| Formula | Symmetry | Case | Method | Result | measured |
|---|---|---|---|---|---|
| NiCoF₅ | Cc | - | r2SCAN+U | crystallographic density Dx 4.49 g cm⁻³; energy above the convex hull of competing phases 54 meV atom⁻¹ | - |
| MgPd | P4/mmm | no spin | r²SCAN | enthalpy of formation -0.72 eV atom⁻¹ | - |
| Heusler Co₂VAl | - | - | r²SCAN | V/N 11.7 A^3/atom | - |
| Cs₂PbSn | Pmmn | - | r2SCAN with spin-orbit coupling | VBM spin splitting (r2SCAN) 0.000 meV; Rashba spin-orbit coupling strength at the top of the valence band in r2SCAN 0.00 eV Å; r²SCAN spin-splitting energy ΔE at the CBM 0.000 meV; CBM Rashba splitting parameter calculated with r²SCAN 0.00 eV Å; r2SCAN VBM valley splitting 0.000 meV | - |
| NaYCdO₃ | C2/m | - | r2SCAN+rVV10 | crystallographic density Dx 5.70 g cm⁻³; energy above the convex hull of competing phases 16 meV atom⁻¹; E_coh per atom 5.05 eV atom⁻¹ | - |
| TbRhIn5 | P4/mmm | - | PBE | V/N 23.5 A^3/atom | volume = 22.48 Å³/atom (293 K, diffraction) |
| Zn₃Al₂Sb₂Te₃ | Imm2 | - | r2SCAN with spin-orbit coupling | VBM spin splitting (r2SCAN) 1 meV; Rashba spin-orbit coupling strength at the top of the valence band in r2SCAN 0.07 eV Å; r2SCAN share of the spin texture along one axis near the VBM 97 %; overall single-axis fraction of the VBM spin texture (r2SCAN) 97 %; r²SCAN spin-splitting energy ΔE at the CBM 0.000 meV | - |
| Ni₉Bi | P3̄ | - | r²SCAN | crystallographic density Dx 9.41 g cm⁻³; energy above the convex hull of competing phases 87 meV atom⁻¹; E_coh per atom 4.33 eV atom⁻¹; electronic DOS g(EF) 1.05 per eV per atom | - |
| TaWSi | Pnma | - | PBE | calculated band-gap energy 0.00 eV | - |
| K2CaSiO4 | I-4 | - | r²SCAN | calculated band-gap energy 4.34 eV | - |
| Fe₂AlB₂ MAB phase | - | - | r²SCAN | enthalpy of formation -0.31 eV atom⁻¹ | - |
| zinc blende mercury telluride | - | - | r2SCAN+rVV10 | crystallographic density Dx 7.84 g cm⁻³; energy above the convex hull of competing phases -157 meV atom⁻¹; E_coh per atom 1.78 eV atom⁻¹; electronic DOS g(EF) 0.00 per eV per atom | density = 8.12 g/cm³ (zincblende, 300 K), cohesive energy = 295 kJ/mol, or 1.53 eV per atom (heats of formation) |
| BaPbTiO₄ | P2₁ | - | HSE06 | calculated direct band gap 4.36 eV | - |
| K2MoCl4 | P4/mmm | - | HSEsol | calculated direct band gap 3.11 eV; crystallographic density Dx 2.61 g cm⁻³; energy above the convex hull of competing phases 51 meV atom⁻¹ | - |
| LiIn₂PS₂ | I4̄m2 | - | r2SCAN+rVV10 | V/N 23.4 A^3/atom | - |
| KLuF₄ (potassium lutetium tetrafluoride) | I4₁/amd | - | HSE06 | calculated band-gap energy 8.92 eV | - |